According to DFT (PBEsol), Fe6GaIn [P4/mmm] (remark: without LO-TO splitting) has a highest Γ-point phonon frequency of 289 cm⁻¹.
Experimentally, unstrained CuInO2 (3-layer polytype, R-3m) has a highest zone-centre phonon of 678 cm⁻¹ (powder, Raman). At the r2SCAN meta-GGA level, delafossite copper indium oxide [R3̄m] (uniaxial strain ∥ [11̄00]: -1.5%) (remark: without LO-TO splitting) shows a highest Γ-point phonon frequency of 672 cm⁻¹.
At the PET-OMAD-S (machine-learned potential) level, Hf2MoGa2 [P4/mbm] (remark: without LO-TO splitting) shows a highest Γ-point phonon frequency of 280 cm⁻¹.
At the DFT (PBEsol) level, Cr₃W₆Mo₂ [C2/m] (remark: without LO-TO splitting) shows a highest Γ-point phonon frequency of 265 cm⁻¹.